DFT results

DFT (r2SCAN) gives BaSrTiO4 (Cmcm) a net moment of 0.00 μB/atom.
DFT (PBE) predicts that Li6CuO2(O2)4 (Cm) has a net moment of 0.06 μB/atom.
r²SCAN+rVV10 gives Pt2SeS4 (Cmcm) a calculated least direct gap of 0.51 eV.
r²SCAN+rVV10 gives LuAuTe2 (P-3m1) a density of 9.62 g/cm³, an energy above competing phases of 166 meV/atom and a cohesive energy of 4.14 eV/atom.
DFT (PBE) gives UH2(BH4) (P-3m1) a calculated band gap of 0.00 eV.
DFT (r2SCAN) predicts that RuB (ruthenium monoboride) (P-6m2) has a shear modulus of 193 GPa and a Young's modulus of 484 GPa.
DFT (PBE) gives Ni8Zn2Ga3Ge3 (R3) a volume of 12.7 Å³/atom.
r²SCAN+rVV10 gives KTl3Cl4 (Pm-3m) a net moment of 0.00 μB/atom.
r²SCAN+U gives Sr5Mn3O8 (F222) a volume of 14.8 Å³/atom.
r²SCAN+rVV10 gives CoIr2Zn5 (Pbam) a net moment of 0.14 μB/atom.
r²SCAN+U gives KFeO3 (P63/mmc) a largest atomic moment of 2.65 μB, a magnetisation of 0.00 T and a lead of parallel spins over the best other order of -153 meV per magnetic atom.
r²SCAN+U predicts that Cs2PbNiF6 (Fm-3m) has a largest atomic moment of 1.75 μB, a magnetisation of 0.00 T and a lead of parallel spins over the best other order of -3 meV per magnetic atom.
DFT (r2SCAN) gives YFe2Co3 (R3m) a density of 7.52 g/cm³, an energy above competing phases of 161 meV/atom, a cohesive energy of 4.63 eV/atom and a states at Fermi level of 0.77 per eV per atom.
Experimentally, Ni(OH)2 (P-3m1) has an optical gap of 3.7 eV (approximate, p-type, discharged electrode material, optical absorption). Experimentally, Ni(OH)2 (β, P-3m1) has a density of 3.946 g/cm³. hybrid DFT (HSE06) gives Ni(OH)2 (nickelous hydroxide) (Pmn21) a calculated least direct gap of 4.78 eV and a density of 4.11 g/cm³.
Experimentally, Nd2Sb (I4/mmm) has a volume of 29.85 Å³/atom (298 K, diffraction). DFT (PBE) gives Nd2Sb (I4/mmm) a volume of 31.0 Å³/atom.
As measured, Li2S (Fm-3m) has a density of 1.64 g/cm³ (cubic, 298 K) and a cohesive energy of 247.9 kcal/mol (experimental atomization energy per formula unit). DFT (r2SCAN) gives antifluorite dilithium sulfide a density of 1.66 g/cm³, an energy above competing phases of -789 meV/atom and a cohesive energy of 3.55 eV/atom.
DFT (PBE) gives YCoGa5 (P4/mmm) a volume of 17.5 Å³/atom.
DFT (PBEsol) gives VOs (Pm-3m) a volume of 13.3 Å³/atom.
r²SCAN+U+rVV10 gives ZnFeF5 (C2/c) a largest atomic moment of 4.06 μB, a magnetisation of 0.00 T and a lead of parallel spins over the best other order of -31 meV per magnetic atom.
DFT (r2SCAN) predicts that YPtSi2 (Immm) has a density of 7.85 g/cm³, an energy above competing phases of 1 meV/atom, a cohesive energy of 5.83 eV/atom and a states at Fermi level of 0.22 per eV per atom.
r²SCAN+rVV10 predicts that vacancy-ordered double perovskite Rb2PdCl6 (Fm-3m) has a density of 3.47 g/cm³, an energy above competing phases of -80 meV/atom and a cohesive energy of 3.05 eV/atom.
DFT (r2SCAN) gives TlRu(SO4)2 (R-3) an energy of formation of -1.30 eV/atom.
DD-r²SCANH with spin-orbit coupling gives PbLaO2Cl (Cmcm) a calculated band gap of 4.73 eV.
r²SCAN+U gives MnB2O4 (C2/c) a density of 3.95 g/cm³ and an energy above competing phases of 27 meV/atom.